When Zn$_{3}$CdO$_{2}$S$_{2}$ (space group C2) (under biaxial strain of +1% in the (001) plane) is calculated with evGW@r2SCAN, the calculated min. direct gap is 2.573 eV.

When Sr$_{2}$Sc$_{3}$InO$_{8}$ (space group Cm) (under biaxial strain of +2.25% in the (100) plane) is calculated with HSE, the volume per atom is 13.1 Å³/atom.

We ran GGA-PBEsol on Ta$_{3}$Mo$_{3}$Pt$_{2}$ (space group R32) and found that its volume per atom is 16.1 Å³/atom.

When rubidium tetrabromozincate (space group I4/mmm) is calculated with HSE, the formation energy is -1.54 eV per atom.

When TiIn$_{3}$N$_{4}$ (space group Pm) is calculated with PET-OMAD-S (machine-learned potential), the formation energy is -0.34 eV per atom.

When Ti$_{3}$C$_{2}$N (space group Immm) is calculated with PET-OMAD-S (machine-learned potential), the volume per atom is 9.7 Å³/atom.

When sodium gallate (space group R$\bar{3}$m) is calculated with LDA (remark: without LO-TO splitting), the maximum zone-center phonon frequency (no LO-TO splitting) is 573 1/cm.

When MgAs$_{2}$O$_{6}$ (space group C2/m) (at the lattice parameters of MgV$_{2}$O$_{6}$) is calculated with r²SCAN, the ε(0) is 10.4.

When cinnabar-type HgSe (space group P3221) (+3% biaxial strain in the (11-20) plane, other dimensions held) is calculated with r2SCAN+D3(BJ), the average distance from each atom to its closest neighbor is 2.507 angstrom, the shortest Se–neighbor distance in the first coordination shell is 2.506 angstrom and the distance from selenium to the furthest atom in its first coordination sphere is 2.509 angstrom.

We ran SevenNet-0 (machine-learned potential) on RhIn$_{2}$ (space group I4/mcm) and found that its lowest Γ-point phonon frequency excluding acoustic modes (imaginary reported as negative) is 52.11 1/cm.

When 1T-tantalum diselenide (ε_[11$\bar{2}$0] = -1.6%, uniaxial) is calculated with rVV10, the N(E) within ~0.2 eV of E$_{F}$ is 0.536 states/eV per atom, the mean carrier speed at the Fermi energy is 5.115 10⁵ m/s, the strain energy is 2.181 meV/atom and the uniaxial stress (+ tensile, − compressive) is -1.943 GPa.

We ran r²SCAN on MgIn$_{2}$ZrN$_{4}$ (space group I$\bar{4}$2m) and found that its lowest Γ-point phonon frequency excluding acoustic modes (imaginary reported as negative) is 133.8 1/cm, its orientationally averaged electronic relative permittivity ε$_{r}$,∞ is 6.098, its polarization-averaged long-wavelength refractive index is 2.469 and its double refraction (n$_{e}$ − n$_{o}$) is 0.033.

Experiment gives unstrained MgGa2Se4 (defect chalcopyrite-like, tetragonal, I-4) a band gap of 2.96 eV (powder, 300 K, UV-Vis-NIR diffuse reflectance). We ran GGA-PBEsol on magnesium gallium selenide (space group Fd$\bar{3}$m) (at the lattice parameters of MgSc$_{2}$Se$_{4}$) and found that its calculated min. direct gap is 0.423 eV.

When CsNa$_{2}$P (space group Pmmn) is calculated with AM05, the S-wave velocity of the polycrystalline material is 1.712 km/s and the Debye temperature from elastic constants is 179.0 K.

We ran HSE on Ti$_{4}$Cr (space group I4/m) (under biaxial strain of +1.5% in the (001) plane) and found that its volume per atom is 16.4 Å³/atom.

When Sc$_{2}$AgAl (space group P4/mmm) is calculated with AM05, the N(E) within ~0.2 eV of E$_{F}$ is 0.704 states/eV per atom and the mean carrier speed at the Fermi energy is 3.044 10⁵ m/s.

As measured, unstrained InGaZnO4 (R-3m) has a band gap of 3.27 eV (powder, optical gap). When IGZO (space group R3m) (ε_[1$\bar{1}$00] = +1.5%, uniaxial) is calculated with DD-r2SCANH+SOC, the calculated min. direct gap is 3.970 eV.

We ran GGA-PBEsol on YSc$_{3}$Al$_{4}$Sn$_{4}$ (space group Cm) and found that its Debye temperature from elastic constants is 302.2 K.

When KRb3Pd2H4 (space group Amm2) (-0.8% uniaxial strain along [010]) is calculated with HSE, the unit-cell edge length a is 6.086 angstrom, the b is 6.032 angstrom, the lattice parameter c is 12.79 angstrom, the volumetric mass density is 3.624 g/cm³, the average distance from each atom to its closest neighbor is 2.201 angstrom and the shortest Pd–neighbor distance in the first coordination shell is 1.691 angstrom.

Experimentally, unstrained Ni3Al (Pm-3m) has a saturation moment per atom of 0.0563 μB (magnetization measurement). We ran r2SCAN+SOC on γ′-Ni3Al (space group Pm-3m) (+2.4% biaxial strain in the (110) plane) and found that its net magnetic moment μ is 0.22 μ_B/atom.

When Nb2VMo (space group F-43m) is calculated with MS-PBEl, the N(E) within ~0.2 eV of E$_{F}$ is 1.161 states/eV per atom and the mean carrier speed at the Fermi energy is 4.949 10⁵ m/s.

In the lab, NiWO4 (P2/c) shows an ordered moment of 2.25 μB (for Ni, by neutron diffraction, on a single crystal). When NiWO4 (space group P2/c) (-0.75% biaxial strain in the (010) plane) is calculated with SCAN+rVV10 (remark: not the ground state), the largest on-site spin moment is 1.686 Bohr magnetons.

We ran PET-MAD-S 1.6 (machine-learned potential) on ZnAlBO$_{4}$ (space group I$\bar{4}$) (under an applied pressure of 12 GPa) and found that its volume per atom is 9.4 Å³/atom.

We ran HSE on WPdNi$_{2}$ (space group I$\bar{4}$m2) and found that its formation energy is 0.07 eV per atom.